Computed values

PET-OMat-S (machine-learned potential) run on tetragonal LiBPbO4 in I-4 finished: atomic volume = 12.2 Å³ per atom
r²SCAN run on hcp Re in P63/mmc finished: atomic volume = 14.7 Å³ per atom; vs experimental value: volume 14.71 Å³/atom (diffraction)